DFT results

intermetallic Ba₂HgBi₂ [Ibam, No. 72]; DFT-PBEsol; volume 38.8 Å³ per atom
potassium vanadium selenide (KVSe₂) [P6₃/mmc, No. 194], keeping the KNbSe₂ lattice; DFT (LDA); bulk modulus K 48 GPa
MgCdCu2O4 [Cmmm]; DFT (LDA); electronic DOS in a window of about ±0.2 eV centered on the Fermi energy 0.393 states/eV per atom
Al₁₀Co₂NbTaTi₂ [I4/mmm, No. 139]; HISS; volume 14.8 Å³ per atom
21H-SiC, -1.5% equibiaxial strain in (0001); GFN1-xTB (tight binding); calculated direct band gap 2.779 eV [measured: unstrained SiC (cubic, F-43m): smallest direct gap 6.0 eV (300 K)]
Lu₄CS₃ [Cmmm, No. 65]; DFT-r2SCAN; electronic DOS in a window of about ±0.2 eV centered on the Fermi energy 0.241 states/eV per atom
tetragonal InAgSe₂, uniaxially strained by +2.4% along [001], zero transverse strain; B1WC; calculated direct band gap 0.845 eV; median photon energy of the optical transitions 4.811 eV [measured: unstrained InAgSe2 (chalcopyrite, I-42d): band gap 1.24 eV (direct)]
C₁₄H₁₂CoN₂O₁₀ [P1̄, No. 2], under an applied pressure of 4 GPa; LC-ωPBE; calculated bandgap energy 7.63 eV
C₁₈H₄F₄N₄S₄ [P1̄, No. 2], under an applied pressure of 2 GPa; HSE06+D3; length of lattice vector a 4.168 Å; b 6.341 Å; c 14.84 Å; mass density 2.108 g/cm³; ⟨d_NN⟩ 1.316 Å; shortest H–neighbor distance in the first coordination shell 1.078 Å [measured: C18H4F4N4S4 (P-1): a = 3.855, b = 6.64, c = 16.61 Å (single crystal, single-crystal X-ray diffraction, on the paper's own axes)]
zirconium gallium nitride (Zr₃GaN) [Cmcm, No. 63]; PET-OMAD-S (machine-learned potential); heat of formation -1.18 eV/atom
magnesium copper phosphide (MgCu₄P₂) [P4₂/mnm, No. 136]; MACE-MPA-0 (machine-learned potential); C44 35.15 GPa; Voigt-Reuss-Hill Poisson ratio ν_VRH 0.355; polycrystalline longitudinal sound velocity 5.037 km s⁻¹; polycrystalline transverse sound velocity 2.385 km s⁻¹; Debye temperature from elastic constants 332.9 K
intermetallic FePd₂Ni₅ [I4/mmm, No. 139], under an applied pressure of 1.5 GPa; PBEsol+DMFT; largest long-lived d-shell local moment in the paramagnetic state 2.621 μ_B; maximum equal-time d-shell moment 2.819 μ_B